First-principles data

| compound | space group | system | method | remark | result | observed |
|---|---|---|---|---|---|---|
| Se5S3 | P1 | P = 6 GPa | r²SCAN+D3(BJ) | - | average volume per atom 22.0 Å³ per atom | - |
| palladium diselenide | Pa-3 | (001) biaxial strain, ε = +2.25% | DFT (PBEsol) | - | average volume per atom 19.8 Å³ per atom | unstrained PdSe2 (Pbca): volume = 21.20 Å³/atom (diffraction) |
| Sc2InAl2N5 | R-3m | - | PET-MAD-S 1.6 (machine-learned potential) | without LO-TO splitting | maximum zone-center phonon frequency (no LO-TO splitting) 728 cm⁻¹ | - |
| SrPdZnGa | R3m | - | r2SCAN meta-GGA | - | ΔEf -0.56 eV per atom | - |